{"formula": "Sr4Pd", "sg": "I4/mmm", "xc": "r²SCAN+rVV10", "remark": "metallic, and in good metals electrons carry most of the heat", "B/G": 1.53, "speed of longitudinal sound waves [km s⁻¹]": 3.04, "transverse acoustic velocity [km s⁻¹]": 1.80, "Debye sound velocity vD [km s⁻¹]": 1.99, "Debye temp. [K]": 166, "minimum lattice thermal conductivity [W/m·K]": 0.29}
{"formula": "damaraite (Pb3O2(OH)Cl)", "xc": "r²SCAN+rVV10", "B/G": 2.37, "speed of longitudinal sound waves [km s⁻¹]": 2.58, "transverse acoustic velocity [km s⁻¹]": 1.34, "Debye sound velocity vD [km s⁻¹]": 1.50, "Debye temp. [K]": 168, "minimum lattice thermal conductivity [W/m·K]": 0.42}
{"formula": "zirconium palladium arsenide ZrPdAs", "sg": "P-62m", "xc": "r2SCAN meta-GGA", "remark": "metallic, and in good metals electrons carry most of the heat", "B/G": 2.59, "speed of longitudinal sound waves [km s⁻¹]": 5.16, "transverse acoustic velocity [km s⁻¹]": 2.61, "Debye sound velocity vD [km s⁻¹]": 2.92, "Debye temp. [K]": 336, "minimum lattice thermal conductivity [W/m·K]": 0.86}
{"formula": "scandium zinc oxide Sc3ZnO", "sg": "C2/m", "xc": "r2SCAN meta-GGA", "remark": "metallic, and in good metals electrons carry most of the heat", "B/G": 1.58, "speed of longitudinal sound waves [km s⁻¹]": 6.15, "transverse acoustic velocity [km s⁻¹]": 3.60, "Debye sound velocity vD [km s⁻¹]": 3.99, "Debye temp. [K]": 455, "minimum lattice thermal conductivity [W/m·K]": 1.1}
{"formula": "intermetallic Ca2Pd6Sn", "sg": "C2/m", "xc": "r2SCAN meta-GGA", "remark": "metallic, and in good metals electrons carry most of the heat", "B/G": 3.19, "speed of longitudinal sound waves [km s⁻¹]": 4.31, "transverse acoustic velocity [km s⁻¹]": 2.03, "Debye sound velocity vD [km s⁻¹]": 2.28, "Debye temp. [K]": 254, "minimum lattice thermal conductivity [W/m·K]": 0.65}
{"formula": "ordered YGa0.5Al1.5", "sg": "Pmm2", "xc": "r2SCAN meta-GGA", "remark": "metallic, and in good metals electrons carry most of the heat", "B/G": 1.29, "speed of longitudinal sound waves [km s⁻¹]": 6.01, "transverse acoustic velocity [km s⁻¹]": 3.71, "Debye sound velocity vD [km s⁻¹]": 4.09, "Debye temp. [K]": 443, "minimum lattice thermal conductivity [W/m·K]": 0.99}
{"formula": "Pb4Zr3TiO12", "sg": "Pm", "xc": "r2SCAN meta-GGA", "B/G": 2.40, "speed of longitudinal sound waves [km s⁻¹]": 4.99, "transverse acoustic velocity [km s⁻¹]": 2.58, "Debye sound velocity vD [km s⁻¹]": 2.89, "Debye temp. [K]": 355, "minimum lattice thermal conductivity [W/m·K]": 0.96}
{"formula": "ZnS (zinc sulphide)", "sg": "P3m1", "lab value": "ZnS (F-43m): transverse speed of sound 2.776 km/s (295 K, Voigt-Reuss-Hill average of measured elastic constants); ZnS (phase not stated): Debye temperature 315 K (calorimetric, low-temperature limit); ZnS (sphalerite, F-43m): longitudinal speed of sound 5.31 km/s", "xc": "r2SCAN meta-GGA", "B/G": 2.20, "speed of longitudinal sound waves [km s⁻¹]": 5.52, "transverse acoustic velocity [km s⁻¹]": 2.94, "Debye sound velocity vD [km s⁻¹]": 3.28, "Debye temp. [K]": 362, "minimum lattice thermal conductivity [W/m·K]": 0.87}